DFT results

1. NaZnP in P6$_{3}$/mmc: HSE calculated widest gap near the Fermi level 1.968 eV, calculated gap between filled and empty levels 1.968 eV
2. W$_{3}$S$_{4}$Te$_{2}$ in Cm, As-for-Te substitution (As$_{\mathrm{Te}}$) (site 1 of 2), sublattice concentration 1/6: r2SCAN+D3(BJ) calculated widest gap near the Fermi level 0.886 eV, calculated gap between filled and empty levels 0.000 eV
3. FeSi-type ruthenium monosilicide: LDA calculated widest gap near the Fermi level 0.221 eV, calculated gap between filled and empty levels 0.221 eV; vs expt.: band gap 0.26 eV (electrical transport)
4. tetradymite (Bi$_{2}$Te$_{2}$S), As-for-Bi substitution (As$_{\mathrm{Bi}}$), sublattice concentration 1/14: optB88-vdW calculated widest gap near the Fermi level 0.381 eV, calculated gap between filled and empty levels 0.381 eV; vs expt.: undoped Bi2Te2S (R-3m): band gap 0.22 eV (polycrystal, from the Seebeck coefficient against temperature)
5. Ba$_{2}$Ta$_{2}$O$_{7}$ in Cmcm, neutral Ba vacancy (V$_{\mathrm{Ba}}$) (12-fold site), supercell of 44 atoms: HSE (remark: doubtful: the moment doesn't fit the electron count, so bands are partly filled on this k-mesh) calculated widest gap near the Fermi level 4.049 eV, calculated gap between filled and empty levels 0.000 eV, net spin moment of the cell 0.500 μB, largest spin moment on one atom 0.171 μB
6. double perovskite barium holmium niobate, Rb-for-Ba substitution (Rb$_{\mathrm{Ba}}$), sublattice concentration 1/8: HSE calculated widest gap near the Fermi level 4.407 eV, calculated gap between filled and empty levels 0.000 eV, net spin moment of the cell 17 μB, largest spin moment on one atom 3.917 μB
7. Mg$_{2}$Al$_{2}$Se$_{3}$Te$_{2}$ in P$\bar{3}$m1, neutral antisite Al on the Mg sublattice (Al$_{\mathrm{Mg}}$), supercell of 36 atoms: HSE06+D3(BJ) (remark: doubtful) calculated widest gap near the Fermi level 1.971 eV, net spin moment of the cell 0.500 μB, largest spin moment on one atom 0.023 μB
8. Cs2ZrBr5I in I4mm, K substituting for Cs, 1 in 8: HSE calculated widest gap near the Fermi level 3.330 eV, calculated gap between filled and empty levels 3.330 eV
9. MnBiVO$_{5}$ in P1: r²SCAN calculated widest gap near the Fermi level 1.585 eV, calculated gap between filled and empty levels 1.585 eV; vs expt.: MnBiVO5 (P-1): band gap 1.8 eV (powder, diffuse reflectance)
10. InAl4N5 in Imm2: GGA-PBEsol calculated widest gap near the Fermi level 2.147 eV, calculated gap between filled and empty levels 2.147 eV; vs expt.: Al0.8In0.2N (alloy, P63mc): band gap 4.24 eV (film, along c, 300 K, spectroscopic ellipsometry)
11. CaGa$_{4}$O$_{7}$ in C2/c, C-for-O substitution (C$_{\mathrm{O}}$) (site 1 of 4), sublattice concentration 1/14: N12 calculated widest gap near the Fermi level 0.744 eV, calculated gap between filled and empty levels 0.744 eV
12. Ga4TeSeS2, point defect Sb(Se) in a sheet, 1 in every 4 substituted: r²SCAN calculated widest gap near the Fermi level 1.358 eV, calculated gap between filled and empty levels 0.391 eV
13. half-Heusler TiPtGe in F$\bar{4}$3m, Ta-for-Ge substitution (Ta$_{\mathrm{Ge}}$), sublattice concentration 1/8: r2SCANh calculated widest gap near the Fermi level 0.647 eV, calculated gap between filled and empty levels 0.000 eV, net spin moment of the cell 1 μB, largest spin moment on one atom 0.209 μB
14. cubic sodium tetraselenophosphate in I$\bar{4}$3m, Te-for-Se substitution (Te$_{\mathrm{Se}}$), sublattice concentration 1/16: LDA calculated widest gap near the Fermi level 0.923 eV, calculated gap between filled and empty levels 0.923 eV
15. InGaAl3N5 (indium gallium aluminum nitride) in Cm, No. 8, O substituting for N (O_N) (next to 2 Al, 1 Ga and 1 In), 1 in every 15 substituted: LDA calculated widest gap near the Fermi level 1.496 eV, calculated gap between filled and empty levels 0.000 eV
16. Cs$_{2}$AgVS$_{4}$ in Fddd: HSE calculated widest gap near the Fermi level 2.458 eV, calculated gap between filled and empty levels 2.458 eV